First-principles data

DFT-r2SCAN run on calcium germanide CaGe3 (I4/mmm) finished: net magnetization = 0.0 μB/atom
r2SCAN+rVV10 run on Au2AlBS4 (I-4) finished: density ρ = 6.42 g/cm³, energy relative to competing phases = 170 meV atom⁻¹, cohesive energy (E_coh) = 4.17 eV atom⁻¹
DFT-HSE06 run on zinc selenide ZnSe (P63mc) finished: mean atomic volume = 23 Å3/atom [lab value: ZnSe (F-43m): volume 22.76 Å³/atom (diffraction)]
DFT-r2SCAN run on bismuth iron niobium oxide Bi6FeNb3O18 (P1) finished: largest local moment = 3.75 μB, μ_0M_s = 0.00 T, lowest energy among non-FM spin configurations, referenced to FM = -6 meV per magnetic atom